When orthorhombic Ge3Zr2TiO9 (Amm2) is calculated with DFT-PBEsol, the formation energy is -2.33 eV per atom.
When tetragonal ScNbO4 (P-4m2) (with the lattice vectors of YNbO4) is calculated with HSEsol, the calculated smallest direct gap is 3.317 eV. Experiment gives unstrained ScNbO4 (monoclinic wolframite-type, P2/c) a band gap of 4.8 eV (powder, UV-vis diffuse reflectance).
We ran MACE-MPA-0 (machine-learned potential) on tetragonal Pb2ZrSnO6 (P4mm) and found that its lowest optical phonon at the zone centre (negative if imaginary) is -54.26 cm⁻¹.
When tetragonal K2SnBr6 ((001) in-plane biaxial strain of -2.4%) is calculated with PBE+D3, the volume is 33.1 Å³ per atom.